{"compound": "Lu2Hf3S9", "space_group": "C2/m", "method": "r²SCAN+D4", "cell volume per atom [A^3/atom]": 23.4}
{"compound": "O4SeTe", "space_group": "#4", "observed": "O4SeTe (P1): volume = 15.14 Å³/atom (diffraction)", "method": "r²SCAN+rVV10", "cell volume per atom [A^3/atom]": 14.1}
{"compound": "SSeSi", "space_group": "#14", "method": "optB86b-vdW", "cell volume per atom [A^3/atom]": 24.9}
{"compound": "Mo3NbO11", "space_group": "#14", "method": "r²SCAN+rVV10", "cell volume per atom [A^3/atom]": 14.7}
{"compound": "Ba3CrNi2O21P6", "space_group": "#2", "method": "r²SCAN+U", "cell volume per atom [A^3/atom]": 13.1}
{"compound": "NdO4Pa", "space_group": "#123", "method": "DFT (r2SCAN)", "cell volume per atom [A^3/atom]": 13.6}
{"compound": "Hg5O4S5", "space_group": "#82", "method": "r²SCAN+rVV10", "cell volume per atom [A^3/atom]": 19.7}
{"compound": "Ga2SiSe", "space_group": "I-42d", "method": "hybrid DFT (HSE06)", "cell volume per atom [A^3/atom]": 23.4}
{"compound": "O9Ti7", "space_group": "#12", "method": "r²SCAN+U", "cell volume per atom [A^3/atom]": 10.7}
{"compound": "Sc3Zr6Hg4B16", "space_group": "P-3m1", "method": "DFT (r2SCAN)", "cell volume per atom [A^3/atom]": 12.3}
{"compound": "Ba2Zn", "space_group": "#139", "method": "DFT (PBEsol)", "cell volume per atom [A^3/atom]": 40.2}
{"compound": "Cs4Mg3GeI12", "space_group": "R-3m", "method": "r²SCAN+rVV10", "cell volume per atom [A^3/atom]": 40.3}
{"compound": "tin monosulfide (SnS)", "space_group": "#82", "observed": "SnS (Pnma): volume = 24.19 Å³/atom (diffraction)", "method": "r²SCAN+rVV10", "cell volume per atom [A^3/atom]": 27.9}
{"compound": "SnTa2O6", "space_group": "C2/c", "observed": "SnTa2O6 (Cc): volume = 12.85 Å³/atom (diffraction)", "method": "hybrid DFT (HSE06)", "cell volume per atom [A^3/atom]": 13.0}
{"compound": "Cd4NTi2", "space_group": "#164", "method": "DFT (r2SCAN)", "cell volume per atom [A^3/atom]": 17.0}
{"compound": "As2Mg4Te", "space_group": "#119", "method": "DFT (r2SCAN)", "cell volume per atom [A^3/atom]": 26.6}
{"compound": "AuBa8O88P16Ta15", "space_group": "#146", "method": "DFT (r2SCAN)", "cell volume per atom [A^3/atom]": 13.7}
{"compound": "C2ISSc4", "space_group": "#166", "method": "DFT (r2SCAN)", "cell volume per atom [A^3/atom]": 17.1}
{"compound": "Al3Ba2CsLa4O22Ta2Ti2", "space_group": "#14", "method": "DFT (r2SCAN)", "cell volume per atom [A^3/atom]": 13.0}
{"compound": "Ba2N", "space_group": "R-3m", "observed": "volume = 35.03 Å³/atom (293 K, diffraction)", "method": "r²SCAN+rVV10", "cell volume per atom [A^3/atom]": 34.7}
{"compound": "NbSeS", "space_group": "P321", "method": "r²SCAN+rVV10", "cell volume per atom [A^3/atom]": 21.9}
{"compound": "Cs2S4Se", "space_group": "#5", "method": "HSE06+D3", "cell volume per atom [A^3/atom]": 33.8}
{"compound": "Ca2MnO9Zr3", "space_group": "#147", "method": "DFT (r2SCAN)", "cell volume per atom [A^3/atom]": 13.2}
{"compound": "Si8BC6N", "space_group": "P21/m", "method": "DFT (r2SCAN)", "cell volume per atom [A^3/atom]": 10.6}
{"compound": "copper(I) perrhenate (CuReO4)", "space_group": "#13", "method": "DFT (r2SCAN)", "cell volume per atom [A^3/atom]": 10.9}
{"compound": "Bi3Gd5O12", "space_group": "#229", "method": "DFT (r2SCAN)", "cell volume per atom [A^3/atom]": 16.4}
{"compound": "BaLa3SbTe3", "space_group": "P4/mmm", "method": "DFT (r2SCAN)", "cell volume per atom [A^3/atom]": 36.6}
{"compound": "IrRh3", "space_group": "#194", "method": "DFT (r2SCAN)", "cell volume per atom [A^3/atom]": 13.9}
{"compound": "Bi3K3S2Se4", "space_group": "#164", "method": "DFT (r2SCAN)", "cell volume per atom [A^3/atom]": 29.4}
{"compound": "Ca2SiSe4", "space_group": "Fd-3m", "method": "DFT (r2SCAN)", "cell volume per atom [A^3/atom]": 26.0}
{"compound": "TiP2O7", "space_group": "R3", "method": "r²SCAN+U+rVV10", "cell volume per atom [A^3/atom]": 12.7}
{"compound": "B2N3Sc4", "space_group": "#164", "method": "DFT (r2SCAN)", "cell volume per atom [A^3/atom]": 10.9}